Q: What does r2SCAN meta-GGA give for monoclinic Lu2O3 (space group C2/m)?
A: The maximum directional lattice thermal conductivity at room temperature from the Boltzmann transport equation with r2SCAN is 6.06 W/(m K).

Q: What does r2SCAN meta-GGA give for α-molybdenum monoboride?
A: The atomic volume is 10 A^3/atom.
Experimentally, it has a volume of 10.23 Å³/atom (diffraction).